| Formula | Space group | System | Functional | Computed band gap [eV] | experimental value |
|---|---|---|---|---|---|
| orthorhombic dihafnium silicide | Pnma, no. 62 | - | PBEsol | 0.00 | - |
| D019 Co<sub>3</sub>W | - | in the ferromagnetic phase | LDA (VWN) | 0.00 | - |
| rhombohedral scandium yttrium aluminum oxide Sc<sub>2</sub>YAlO<sub>6</sub> | R-3, no. 148 | - | HSE06 | 6.10 | - |
| monoclinic C<sub>10</sub>H<sub>4</sub>Cl<sub>2</sub>N<sub>4</sub>Te<sub>4</sub> | P2<sub>1</sub>/c, no. 14 | - | optB86b-vdW | 0.95 | - |
| orthorhombic strontium copper indium sulfide SrCuInS<sub>3</sub> | Cmcm, no. 63 | uniaxial strain ε = -1.5% along [001] | PBEsol | 0.56 | - |
| trigonal hafnium zirconium vanadium nitride Hf<sub>3</sub>Zr<sub>2</sub>VN<sub>6</sub> | P3m1, no. 156 | - | SOGGA11 | 0.00 | - |
| Pb3S2Te | Immm | - | TPSS | 0.32 | - |
| β-vanadium(V) oxide | - | - | vdW-DF2 | 1.44 | V2O5 (Pmmn): band gap 2.23 eV |
| rhombohedral InLaSeTe | R3m, no. 160 | - | TPSS | 0.83 | - |
| GdNiO2 | P4/mmm | at 4 GPa | r2SCAN | 0.00 | - |
| orthorhombic MgNi<sub>5</sub> intermetallic | Cmmm, no. 65 | - | HSE06 | 0.00 | - |
| tetragonal MnLi<sub>2</sub>SiSe<sub>4</sub> | I-42m, no. 121 | (001)-plane biaxial strain: +0.75% | r²SCANh | 2.90 | - |
| AuCd-type PtMo | - | uniaxial strain ε = -0.5% along [100] | HSE06 | 0.00 | - |
| LiNbO3-type ZnTiO3 | R3c | +0.75% shear strain between [0001] and [1-100] | HSE06 | 4.61 | unstrained ZnTiO3 (R-3): band gap 3.1 eV |
| tetragonal niobium dioxide | I4<sub>1</sub>/a, no. 88 | - | HSE06 | 1.32 | NbO2 (distorted rutile, body-centred tetragonal, I41/a): band gap 0.88 eV (film, resistance versus temperature) |
| triclinic C<sub>4</sub>H<sub>4</sub>BI<sub>3</sub>N<sub>2</sub> | P-1, no. 2 | - | r²SCAN+D3(BJ) | 1.74 | - |